Computed values

DFT-PBEsol gives Zn3HgS2Se2 in R3m a V/N of 22.3 Å³/atom.
PET-OMat-S (machine-learned potential) predicts that Zn6S3Se2Te in P-4m2 has a V/N of 22.8 Å³/atom.
DFT-HSE06 gives K3MgCoBiO6 in C2 a V/N of 13.6 Å³/atom.
MS-B86bl predicts that AuCd5 in P-62m has a V/N of 20.1 Å³/atom.
DFT-PBEsol predicts that corundum-type indium oxide in R-3c (biaxial ε_∥ = +0.75%, (11-20) plane) has a V/N of 12.9 Å³/atom. When unstrained In2O3 (R-3c) is measured, the volume is 12.61 Å³/atom (diffraction).
vdW-DF-cx predicts that Ir3Li in P4/mmm has a V/N of 13.8 Å³/atom. When Ir3Li (Imm2) is measured, the volume is 13.57 Å³/atom (diffraction).
vdW-DF2 gives RhScAl2S6 in R-3 a V/N of 20.0 Å³/atom.
DFT-PBEsol gives Ba4AsBiO in I4mm a V/N of 34.3 Å³/atom.
DFT (LDA) predicts that Ga2S3 (gallium(III) sulfide) in C2/m has a V/N of 21.5 Å³/atom. Experimentally, Ga2S3 (Cc) has a volume of 21.34 Å³/atom (294 K, diffraction).
DFT-r2SCAN predicts that Mg4STe3 in R3m has a V/N of 30.8 Å³/atom.
DFT-PBEsol predicts that ScTi2Fe3 in P4/mmm has a V/N of 13.0 Å³/atom.
DFT-r2SCAN predicts that ZrAl2 (zirconium dialuminide) in P6/mmm has a V/N of 17.9 Å³/atom.